First-principles data

* YbMn2Sb2 in P-3m1: SevenNet-l3i5 (machine-learned potential) volume 26.1 Å³ per atom [observed: volume 26.35 Å³/atom (diffraction)]
* RhCoAl4 in P4/mmm: GGA-PBE density of states within about 0.2 eV of the Fermi level 0.435 states/eV per atom
* LaYGa2O6 in No. 156: GGA-PBEsol formation energy -2.44 eV per atom
* titanium orthosilicate (TiSiO4) in No. 4: r²SCAN (remark: doubtful) mean electron effective mass 2.92 electron masses
* Sc2GaAlO6 in No. 146, applied [0001]–[1-100] shear of +0.75%: MACE-MPA-0 (machine-learned potential) energy relative to the unstrained cell 0.160 meV/atom, shear stress 0.643 GPa
* ScPb2SbO6 in P4/mmm, +1.2% biaxial strain in the (100) plane: r²SCAN mean electron effective mass 0.31 electron masses
* Ba4PbSn5O15 in No. 123: GGA-PBE (remark: doubtful) computed smallest direct gap 1.052 eV
* Cs4Au6S5 in P31m: r²SCAN computed band gap 2.56 eV
* Sn2SSe in R-3m: GGA-PBEsol density 5.808 g/cm³, mean distance to the nearest neighbour 2.900 Å, lattice constant a 4.133 Å, lattice constant c 20.20 Å, mean distance from the Sn site to its 6 nearest neighbours 2.921 Å
* zinc-blende beryllium sulfide in No. 216, -1.5% strain applied along the [001] axis: HSE06@PBE computed band gap 3.92 eV [observed: unstrained BeS (F-43m): band gap 5.5 eV]
* AlBAsSb in No. 160: PBE+D3(BJ) computed smallest direct gap 1.302 eV
* PtNiGe in No. 119, -1.5% biaxial strain parallel to (001): GGA-PBE density of states within about 0.2 eV of the Fermi level 0.347 states/eV per atom, mean Fermi velocity 8.124 10⁵ m/s, energy relative to the unstrained cell 3.383 meV/atom, mean in-plane stress, positive in tension -2.161 GPa
* ordered Ge0.5Sn0.5I2, 2D slab: GGA-PBE lattice constant a 4.422 Å, lattice constant b 7.733 Å, mean distance to the nearest neighbour 3.078 Å, height between the outermost atoms 3.654 Å, shortest distance from Ge to its first shell of neighbours 3.050 Å, longest distance from Ge to its first shell of neighbours 3.058 Å
* GeSc2SeTe3, 2D slab, biaxial strain ε∥ = -0.5%: rev-vdW-DF2 energy relative to the unstrained cell 0.446 meV/atom, mean in-plane stress, positive in tension -0.629 N/m
* cobalt antimony sulfide (CoSbS) in No. 198, -2.4% equibiaxial strain in (001), other strain components zero: GGA-PBEsol hole mass (harmonic mean over directions) 0.442 m_e, energy relative to the unstrained cell 21.74 meV/atom, mean in-plane stress, positive in tension -9.553 GPa
* Ga3B2P3Sb2 in R3m, at 2 GPa: GGA-PBE change in volume -2.599 %
* 1T-rhodium ditelluride in No. 164: MACE-MPA-0 (machine-learned potential) (remark: without LO-TO splitting) highest zone-center phonon frequency 172 cm⁻¹
* ordered MoSe1.25Te0.75 in No. 6: HSE computed smallest direct gap 1.326 eV
* alpha-quartz silica in No. 154: HSE06@PBE computed band gap 7.79 eV [observed: band gap 9.0 eV (quartz, approximate)]
* rock-salt aluminum nitride: HSE computed smallest direct gap 7.335 eV [observed: AlN (F-43m): smallest direct gap 5.93 eV (film, spectroscopic ellipsometry)]
* La2Co3Ge3Si2 in No. 72: GGA-PBE formation energy -0.63 eV per atom
* PZT 50/50 (Pb2ZrTiO6) in No. 99: r²SCAN computed smallest direct gap 2.398 eV
* HfTaMoC3 in No. 164, P-3m1 ordered phase, 0% dissimilar pairs: TPSS computed band gap 0.00 eV
* ordered WS1.75Se0.25 in No. 156, P = 0.5 GPa: GGA-PBE mean electron effective mass 0.53 electron masses
* Ba2ZrSnO6 in P4/mmm, +2.4% biaxial strain in the (110) plane: HSE06@PBE computed smallest direct gap 5.042 eV [observed: unstrained BaZr0.5Sn0.5O3 (alloy, Pm-3m): band gap 4.2 eV (UV-vis diffuse reflectance at room temperature)]
* InAuSb2 in No. 115: r²SCAN lowest optical phonon at the zone centre (negative if imaginary) 37.50 cm⁻¹
* Sc2MnS4Cl2 in I4/mmm: PW91 density of states within about 0.2 eV of the Fermi level 0.547 states/eV per atom, largest spin moment on one atom 3.258 μB
* SnPtSe2S2, 2D slab: GGA-PBE computed band gap 0.76 eV
* LuNbO4 in P-4m2, at 8 GPa: r²SCAN (remark: doubtful) mean electron effective mass 0.66 electron masses
* KYAu10 in No. 191: WC density of states within about 0.4 eV of the Fermi level 0.387 states/eV per atom
* Zn4HgSnS6 in No. 164: GGA-PBE volume 18.7 Å³ per atom
* Cu2FeOF5 in No. 144: r²SCAN net magnetic moment 0.33 μB per atom